First-principles data

At the r²SCAN+rVV10 level, LiZrRuRh (space group F-43m) shows a volume per atom of 14.8 Å³/atom. According to r²SCAN, SiN (space group Pbca, #61) has a CBM effective mass of 1.23 m0. At the r²SCAN level, Hf$_2$NbSb (space group I$\bar{4}$, #82) shows a formation energy per atom of -0.32 eV/atom. At the r²SCAN+rVV10 level, full-Heusler Li$_2$CaSn shows a calculated density of 3.50 g cm⁻³, an energy relative to competing phases of -60 meV/atom, a crystal binding energy relative to isolated atoms of 2.82 eV/atom and an electronic density of states at the Fermi level N(E$_F$) of 0.02 per eV per atom. According to G0W0 with spin-orbit coupling, HgNbO$_3$ (space group P$\bar{3}$, #147) has a calculated E$_{gap}$ of 3.75 eV. When Mg2GeO4 (Fd-3m) is measured, the volume is 10.01 Å³/atom (diffraction). According to HSE06, α-Mg$_2$GeO$_4$ has a volume per atom of 10.9 Å³/atom. According to r²SCAN, Mg$_2$PdPt$_4$Zn$_3$ (space group P4mm, #99) has a formation energy per atom of -0.75 eV/atom. At the r²SCAN level, CaBeC (space group Pnma, #62) shows an electronic dielectric constant of 9.73. At the r²SCAN level, SrY$_3$Te$_4$ (space group Pm$\bar{3}$m, #221) shows a smallest principal value of ħω_p of 4.81 eV, a solar absorptance of a flat surface of 50 %, a −Re(ε)/Im(ε) at a wavelength of 633 nm of 0.28 and a reflectivity R(λ = 633 nm) of 26 %. At the r²SCAN level, MgSn$_4$Te$_5$ (space group P3m1, #156) shows a calculated E$_{gap}$ of 0.87 eV. At the r²SCAN level, Th2O3Br2 (space group R-3m) shows a formation energy per atom of -3.31 eV/atom. According to rev-vdW-DF2, PbTeI$_6$ (space group R3, #146) has a calculated direct band gap of 1.54 eV. At the r²SCAN level, BaThN2 (space group R-3m) shows a net magnetic moment μ of 0.00 Bohr magnetons per atom. According to r²SCAN, Hg$_6$(PF$_6$)Te$_4$F$_3$ (space group R$\bar{3}$, #148) has a volume per atom of 27.9 Å³/atom. At the r²SCAN level, TaMoS$_4$ (space group P$\bar{6}$m2, #187) shows a highest magnetic moment on any atom of 0.26 μB, a magnetization of 0.06 T, a spin polarization ratio at the Fermi energy (absolute value) of 43 % and an energy change from FM to the most stable non-FM ordering of 13 meV per magnetic atom. At the HSE06 level, NaLi$_2$Bi (space group Fm$\bar{3}$m, #225) shows a calculated E$_{gap}$ of 0.84 eV. According to HSE06, CsRbAu$_2$H$_4$ (space group R$\bar{3}$m, #166) has a calculated direct band gap of 4.27 eV. Measurements on RuTe2 (Pa-3) find a formation enthalpy of -121.1 kJ/mol (powder, 298.15 K, Knudsen effusion mass spectrometry at 860-1030 K). According to r²SCAN+rVV10, pyrite-type RuTe$_2$ has a formation energy per atom of -0.41 eV/atom. According to r²SCAN, ordered MgIn$_{0.5}$Ga$_{0.5}$ (space group Fm$\bar{3}$m, #225) has a calculated density of 4.66 g cm⁻³, an energy relative to competing phases of 65 meV/atom and an electronic density of states at the Fermi level N(E$_F$) of 0.26 per eV per atom. At the GW (G0W0 from r²SCAN) level, Zn$_2$SnGeAs$_4$ (space group I$\bar{4}$, #82) (start: r²SCAN) shows a calculated E$_{gap}$ of 0.82 eV. According to PBEsol, Mg$_2$RuRh (space group Fm$\bar{3}$m, #225) has a volume per atom of 14.8 Å³/atom. According to r²SCAN, averaged at 300 K, cubic CdO$_2$ (space group Pa$\bar{3}$, #205) has an avg. m$_h$* of 1.24 m0. At the r²SCAN level, CaSnS$_2$ (space group R$\bar{3}$m, #166) shows a volume per atom of 24.3 Å³/atom. At the Boltzmann equation in PET-MAD, on a structure that the potential relaxed and DFT didn't level, Rb$_2$Cu$_2$HgP$_2$ (space group C2/m, #12) (temperature: 300) shows a relative coherence contribution to the lattice thermal conductivity at room temperature (BTE, machine-learned potential) of 10 %, a four-phonon scattering fraction for heat-carrying phonons at room temperature (BTE, MLIP) of 15 % and a MFP below which phonons contribute 50% of κ$_{lat}$ at room temperature (ML potential, BTE) of 8.6 nm.